First-principles data

[r2SCAN] GdSb2O4Cl (P4/mmm): effective mass of electrons = 0.29 m_e
[PBEsol] Mg2ZnCdO4 (C2/m): cell volume per atom = 10 Å^3/atom
[r2SCAN] Ni5AgIn9 (P31m): unit cell dimension a = 7.670 Å, lattice parameter c = 5.386 Å, crystallographic density D_x = 8.682 g/cm³, average nearest-neighbor distance = 2.648 Å
[PBEsol] Ba3Sc2HfO9 (P-3m1), +1% biaxial strain in the (0001) plane, other dimensions held: mean density of states in a window of roughly ±0.4 eV centred on E_F = 0.805 states/eV per atom, energy difference ΔE with respect to the unstrained lattice = 2.442 meV/atom, mean in-plane stress σ_∥ (positive = tensile) = 3.029 GPa
[rVV10] C8H8Br4 (P2_1/c), +1.5% (001) biaxial strain: cell volume per atom = 13 Å^3/atom; vs experimental value: unstrained C8H8Br4 (P21/c): volume = 13.40 Å³/atom (173 K, diffraction)
[MACE-MPA-0+D3(BJ) (machine-learned potential)] Ti2Sn2S5Se3 (P3m1), pressurized to 2 GPa: cell volume per atom = 21 Å^3/atom
[r2SCAN+D3(BJ)] C5H5ClIAs (P2_1/m), pressurized to 2 GPa (remark: without LO-TO splitting): top zone-centre optical mode = 3204 cm⁻¹
[MACE-MPA-0 (machine-learned potential)] Ti5CrMn6 (Immm), under uniaxial strain of +3% in the [010] direction, other dimensions fixed: energy difference ΔE with respect to the unstrained lattice = 10.59 meV/atom, uniaxial stress (+ tensile, − compressive) = 8.298 GPa